Task: estimate the SevenNet-0 (machine-learned potential) result for WNb3O8 (space group Cmmm, No. 65) (remark: doubtful: it relaxed to a cell whose proportions differ from the given one's by over 8%).
Answer: K0 211 GPa

Q: What does PET-MAD-S 1.6 (machine-learned potential) give for NbTiSi4 (space group Amm2, No. 38)?
A: The V/N is 14 Å^3/atom.

Q: What does PBEsol give for zinc blende ZnS (uniaxial strain ∥ [111]: +2%, transverse dimensions constant)?
A: The lowest q = 0 optical phonon frequency ν_opt (minus sign if imaginary) is 266.4 cm^-1.

Task: estimate the r2SCAN result for BaSnZr2O6 (space group Pmm2).
Answer: average electron effective mass 0.79 m₀

Q: What does PET-OMat-S (machine-learned potential) give for Pt3PdFe3 (space group R3)?
A: The ΔHf is -0.1 eV per atom.

Q: What does MACE-MPA-0 (machine-learned potential) give for In3GaAl2N6 (space group Cm)?
A: The polycrystalline shear modulus in the Voigt-Reuss-Hill approximation is 68.53 GPa, the aggregate Young's modulus Y (VRH) is 175.6 GPa, the ν_VRH is 0.281, the calculated Vickers hardness (empirical relation) is 10.35 GPa, the longitudinal wave speed cL in a polycrystal is 6.266 km s⁻¹ and the polycrystalline shear wave velocity is 3.457 km s⁻¹.

Task: estimate the LDA result for BiCuAsCl (space group P3m1, No. 156) (remark: without LO-TO splitting).
Answer: highest-frequency Γ mode without LO–TO splitting 271 cm^-1

Q: What does WC give for CsNaSe (space group P4/nmm, No. 129)?
A: The computed smallest direct gap is 1.557 eV.

Q: What does PW91 give for SnGeN2 (space group Ima2, No. 46) (biaxially strained by +0.5% in the (001) plane)?
A: The computed bandgap energy is 0.7 eV.

Task: estimate the HSE06 result for litharge (plumbous oxide).
Answer: computed bandgap energy 1.9 eV
Measurements on it find a band gap of 1.9 eV (tetragonal, indirect).

Task: estimate the r2SCAN result for Sn2ZrTiO6 (space group Amm2) (+1.5% biaxial strain in the (001) plane).
Answer: lattice constant a 7.956 angstrom, cell parameter along the b axis 5.903 angstrom, c 5.954 angstrom, volumetric mass density 5.612 g/cm3, average nearest-neighbor distance 1.971 angstrom and shortest bond length from Sn to its first coordination sphere 2.151 angstrom

Q: What does PBEsol give for Mo3W (space group P2/m, No. 10) ((001)-plane biaxial strain: +1.5%, cell clamped out of plane)?
A: The average nearest-neighbor distance is 2.718 angstrom, the shortest bond length from Mo to its first coordination sphere is 2.715 angstrom and the d_max from Mo to its first coordination shell is 2.761 angstrom.

Q: What does revPBE give for layered LiNiO2 (space group R-3m) (+1.5% biaxial strain in the (0001) plane) (remark: doubtful: the average over energy may be far from the value at the Fermi level itself, and can even change the other way)?
A: The average DOS within approximately ±0.2 eV of the Fermi level is 0.603 states/eV per atom.

Task: estimate the PBEsol result for V (space group Im-3m) (at 1.5 GPa).
Answer: V/N 13 Å^3/atom
When V (Im-3m) at ambient pressure is measured, the volume is 13.86 Å³/atom (diffraction).

Task: estimate the PBEsol result for zinc blende aluminium arsenide (space group F-43m, No. 216) (shear strain of +6.75% between the [110] and [001] directions).
Answer: low-frequency dielectric constant 12
Experimentally, unstrained AlAs (zincblende, F-43m) has a static permittivity of 10.1 (300 K).

Q: What does rSCAN give for NaCl-type yttrium monoarsenide?
A: The V/N is 25 Å^3/atom.
When YAs (Fm-3m) is measured, the volume is 24.21 Å³/atom (diffraction).